First-principles data

Mo3WTe8 (#25), (010) plane strained biaxially by -0.8% | rev-vdW-DF2 | elastic strain energy: 1.643 meV atom⁻¹ | mean in-plane normal stress in the tension-positive convention: -1.247 GPa
Ta3NbC4 (C2/m), +3% biaxial strain in the (001) plane | r2SCAN | electronic DOS in a window of about ±0.2 eV centered on the Fermi energy: 0.340 states/eV per atom | elastic strain energy: 40.91 meV atom⁻¹ | mean in-plane normal stress in the tension-positive convention: 18.72 GPa
Cr2TlKF6 (#225), (001) plane strained biaxially by +2% | AM05 | net magnetization: 0.80 Bohr magnetons per atom
liberite (BeLi2SiO4) | optB88-vdW | average volume per atom: 9.0 Å³/atom [experimental value: volume 8.88 Å³/atom (diffraction)]
IrTaBa2O6 (#123), (001) plane strained biaxially by +1.5% | r2SCAN | (001) out-of-plane strain: -0.623 %
VFeLa2S6 (#225) | PBEsol | average volume per atom: 18.7 Å³/atom
MoTe2, 2D slab | rSCAN (remark: doubtful: it includes the strain energy of another functional's geometry) | ΔHf: -0.30 eV atom⁻¹
RhO2 (#225) | PBE | average volume per atom: 9.9 Å³/atom
Ge3C (P3m1) | GFN1-xTB (tight binding) | electronic DOS in a window of about ±0.2 eV centered on the Fermi energy: 0.128 states/eV per atom | Voigt–Reuss–Hill shear modulus: 31.28 GPa | E_VRH: 84.55 GPa | second-order elastic constant C11: 128.6 GPa | second-order elastic constant C12: 82.77 GPa | second-order elastic constant C13: 57.32 GPa
AlMn2Nb (#225), using the VMn2Al cell parameters | r2SCAN | electronic DOS in a window of about ±0.2 eV centered on the Fermi energy: 0.602 states/eV per atom | average vF: 2.849 10⁵ m/s | near-EF spin polarization: -99.25 % | maximum atom-resolved spin moment: 1.250 μB
Ni8PtFe3 (#47), (001) plane strained biaxially by -3% | EAM (force field) | average volume per atom: 11.0 Å³/atom
Ti3ZrSi3Ge (#6) | PET-OMAD-S (machine-learned potential) | bulk modulus B: 138 GPa
AlGa2InO6 (#146) | WC | ΔHf: -2.13 eV atom⁻¹
AgLiCl2 (#166) | PBEsol | reciprocal of the direction-averaged inverse hole effective mass: 0.959 mₑ
W2NbTaS8 (#25), (010) plane strained biaxially by +3% | PBE+D3(BJ) (remark: doubtful) | electronic DOS in a window of about ±0.4 eV centered on the Fermi energy: 0.401 states/eV per atom
SnGe (#25), -3% uniaxial strain parallel to [010] | PBE | average volume per atom: 29.5 Å³/atom
TaZr3N4 (R-3m) | PET-OMat-S (machine-learned potential) | bulk modulus B: 258 GPa
Au2Hf (#139) | r2SCAN | average volume per atom: 18.3 Å³/atom
W2CoCuO8 (#15) | r2SCAN | maximum atom-resolved spin moment: 1.030 μB
AuSO3 (#11) | LDA+U | theoretical minimum direct energy gap: 0.358 eV
BaNi2As2O8 (R-3), on the lattice of BaNi2P2O8 | TPSS | reciprocal of the direction-averaged inverse hole effective mass: 4.426 mₑ | maximum atom-resolved spin moment: 1.569 μB [experimental value: unstrained BaNi2As2O8 (R-3): ordered moment 2 μB (for Ni, 4.2 K, neutron diffraction)]
Cd4SeS3 (#215) | PBEsol (remark: doubtful) | mean electronic dielectric constant ε∞: 7.071 | polarization-averaged long-wavelength refractive index: 2.659 [experimental value: CdSe0.25S0.75 (alloy, P63mc): refractive index 2.32 (film, transmission)]
Ni2IrCoSi8 (#166), -2% uniaxial strain parallel to [0001] | PBEsol | electronic DOS in a window of about ±0.4 eV centered on the Fermi energy: 0.210 states/eV per atom | elastic strain energy: 4.376 meV atom⁻¹ | longitudinal stress in uniaxial tension (+) or compression (−): -5.433 GPa
PtHfSe4 (#12) | LDA | electronic DOS in a window of about ±0.2 eV centered on the Fermi energy: 0.191 states/eV per atom
PbTiBr6 (R3) | PBE+D3(BJ) | second-order elastic constant C13: 6.12 GPa | second-order elastic constant C33: 20.04 GPa | second-order elastic constant C44: 7.12 GPa | VRH Poisson's ratio: 0.291
Y3AlO6 (Cm) | PBE | average volume per atom: 14.4 Å³/atom
Ni2CoSi6 (#139) | PBE | electronic DOS in a window of about ±0.2 eV centered on the Fermi energy: 0.150 states/eV per atom
Sn3CuO4 (#99), (001) plane strained biaxially by -1% | rev-vdW-DF2 | lattice parameter a: 3.806 angstrom | unit cell dimension c: 9.169 angstrom | theoretical density: 6.047 g/cm3 | average nearest-neighbour interatomic distance: 2.125 angstrom | shortest Sn–neighbor distance in the first coordination shell: 2.232 angstrom | first-shell Sn bond distance (max.): 2.248 angstrom
SnCSi2O8 (#5), (010) plane strained biaxially by -1.5% | PBE+D3(BJ) | reciprocal of the direction-averaged inverse hole effective mass: 3.148 mₑ
GaInSe2, 2D slab, both in-plane lattice constants changed by +4.8% | WC (remark: without LO-TO splitting) | highest-frequency Γ mode without LO–TO splitting: 251 cm^-1
V2BiGdO8 (#119) | PBE | ΔHf: -2.50 eV atom⁻¹
Pb2GeSe3 (#164), shear strain of +3.6% between the [0001] and [1-100] directions | PET-OMAD-S (machine-learned potential) | elastic strain energy: 4.568 meV atom⁻¹ | shear stress τ: 1.538 GPa